First-principles data

* pyrochlore Hg2Nb2O7: MACE-MPA-0 (machine-learned potential) min. optical phonon freq. at Γ (imag. as negative) -133.4 cm-1
* monoclinic Ti2NbVO8 (C2/m, no. 12): CHGNet 0.3.0 (machine-learned potential) min. optical phonon freq. at Γ (imag. as negative) -103.9 cm-1
* orthorhombic CaTiAsCl (Pmm2, no. 25): PBEsol volume per atom 22.7 Å³ per atom
* orthorhombic AlTaO4 (Cmmm, no. 65), +5.4% shear strain between [100] and [001]: WC computed electronic band gap 1.76 eV
* orthorhombic OsPAs (Pmn2_1, no. 31): PBE (remark: without LO-TO splitting) top zone-centre optical mode 465 cm-1
* tetragonal KAu2BN2 (I4/mmm, no. 139): PBEsol volume per atom 15.0 Å³ per atom
* Ni4MnGe3 (I4/mmm): PBE (remark: doubtful) computed electronic band gap 0.00 eV
* cubic ZrRh (Pm-3m, no. 221): revTPSS electronic density of states near the Fermi level (within about 0.2 eV) 0.963 states/eV per atom, average band velocity magnitude at EF 5.451 10⁵ m/s
* hcp Pd, +2% biaxial strain in the (10-10) plane, other dimensions held: PBEsol min. optical phonon freq. at Γ (imag. as negative) 56.99 cm-1
* trigonal TiSiC2 (P3m1, no. 156), +0.8% biaxial strain in the (11-20) plane: MACE-MPA-0 (machine-learned potential) min. optical phonon freq. at Γ (imag. as negative) 186.5 cm-1
* CuCo3 (P4/mmm): PBE magnetization M 1.24 Bohr magnetons per atom
* zinc-blende GeC, -2.25% biaxial strain in the (110) plane: WC CBM effective mass 0.32 m0
* alpha-quartz SiO2 (P3_121, no. 152): LDA computed electronic band gap 5.74 eV; vs experiment: band gap 9.0 eV (quartz, approximate)
* 4H-ZnS, +0.75% biaxial strain in the (0001) plane: r2SCAN computed direct gap Eg,dir 2.728 eV; vs experiment: unstrained ZnS (4H, P63mc): band gap 3.85 eV
* rhombohedral PbSnCSe (R3m, no. 160): rev-vdW-DF2 ρ_calc 6.686 g/cm3, avg. NN distance rNN 2.465 Å, cell length a 3.700 Å, lattice parameter c 26.20 Å, average Se-site bond length (4 nearest neighbors) 2.859 Å
* CsGeI3 (P4/mbm), on the lattice of CsSnI3: PBE avg. NN distance rNN 3.364 Å, average Ge-site bond length (6 nearest neighbors) 3.132 Å
* rhombohedral InGaNSb (R3m, no. 160), +2.4% biaxial strain in the (0001) plane: PBE electronic density of states near the Fermi level (within about 0.2 eV) 0.199 states/eV per atom
* MoSSe, 2D sheet: PBE (remark: without LO-TO splitting) top zone-centre optical mode 429 cm-1
* W2MoO9 (Cmmm), +2.25% biaxial strain in the (001) plane, other dimensions held: PBE computed electronic band gap 0.24 eV
* marcasite-type RuSb2 (Pnnm), +2% biaxial strain in the (001) plane: r2SCAN volume per atom 22.1 Å³ per atom; vs experiment: unstrained RuSb2 (Pnnm): volume 21.05 Å³/atom (diffraction)
* marcasite CrSb2: TPSS (remark: not the ground state) magnetization M 0.67 Bohr magnetons per atom; vs experiment: CrSb2 (I4/mcm): saturation moment per atom 0.4 μB (saturation moment)
* NiS (P42/mmc): PET-OMat-S (machine-learned potential) GH 23.04 GPa, Hill-averaged Young's modulus 64.58 GPa, elastic stiffness c11 166.2 GPa, elastic stiffness c12 39.40 GPa, elastic stiffness c13 101.8 GPa, elastic stiffness c33 225.0 GPa
* monoclinic Hf2S3O (P2_1, no. 4), -2.4% biaxial strain in the (001) plane: HSE06@PBE computed direct gap Eg,dir 2.580 eV
* monoclinic BaCaSi4 (P2/m, no. 10): PET-OMAD-S (machine-learned potential) E_f -0.40 eV per atom